Computed values

Zn<sub>6</sub>RuFe (space group Cmcm, orthorhombic)
functional: PET-OMat-S (machine-learned potential)
remark: not the ground state
G<sub>Hill</sub>: 57.17 GPa
VRH-averaged elastic modulus E: 148.5 GPa
Γ-point frequency of the computational cell's topmost phonon branch: 251.1 cm⁻¹
E<sub>mix</sub> (ref. RuZn<sub>3</sub> and FeZn<sub>3</sub>, both I4/mmm): -7.047 meV/atom
polycrystalline Poisson's ratio ν (Hill average): 0.298
polycrystalline P-wave velocity: 4.907 km/s

hexagonal perovskite BaNiO3
functional: PBEsol
cell volume per atom: 13 Å³ per atom
experimental value: volume = 13.20 Å³/atom (diffraction)

InLaO (space group P4/nmm, tetragonal), point defect In<sub>La</sub><sup>0</sup>, supercell of 24 atoms
functional: optPBE-vdW
N(E) within ~0.4 eV of E<sub>F</sub>: 0.396 states/eV per atom

Cu<sub>3</sub>AsS<sub>4</sub> (space group P-43m, cubic), vanadium-for-As substitution, sublattice concentration 1/4
functional: PBEsol
substitution energy: -2.2 eV

(100)-oriented ZnMgO<sub>2</sub> surface (space group P-4m2, tetragonal), d<sub>slab</sub> = 14.6 Å
functional: OFR2
remark: doubtful: it includes the strain energy of another functional's geometry
surface energy γ: 1.3 J/m^2

Cu2FeSnS4 (space group I-42m), (100) surface, 10.8 Å film
functional: HSE06
remark: not the ground state; doubtful
electron affinity: 5.5 eV

Sn<sub>4</sub>AuAg<sub>9</sub> (space group P1, triclinic), middle pair
functional: PBEsol
N(E) within ~0.4 eV of E<sub>F</sub>: 0.305 states/eV per atom
pair interaction energy (negative = attractive): -0.005 eV

AgNiLaSi<sub>2</sub> (space group P4/nmm, tetragonal), point defect V<sub>La</sub><sup>0</sup>, 30-atom simulation cell, with respect to the elemental phases
functional: PET-OMat-S (machine-learned potential)
E<sub>f</sub>: 4.5 eV

OsMn<sub>4</sub>Si (space group P2/m, monoclinic)
functional: r²SCAN+rVV10
magnetization M: 2.1 Bohr magnetons per atom

hexagonal Pt<sub>3</sub>U
functional: PBEsol
N(E) within ~0.2 eV of E<sub>F</sub>: 1.704 states/eV per atom
spin polarization around the Fermi energy: 67.55 %
maximum spin magnetic moment on a single atom: 1.185 μ_B
experimental value: ordered moment = 0.02 μB (single crystal, for U, approximate, neutron diffraction)

Au<sub>7</sub>K<sub>4</sub>Ge<sub>2</sub> (space group R-3m, rhombohedral), point defect Ga<sub>Ge</sub>, sublattice concentration 1/4
functional: r2SCAN
substitution energy: -0.1 eV

thortveitite-type In<sub>2</sub>Si<sub>2</sub>O<sub>7</sub>
functional: MACE-MPA-0 (machine-learned potential)
cell volume per atom: 12 Å³ per atom
experimental value: volume = 11.89 Å³/atom (300 K, diffraction)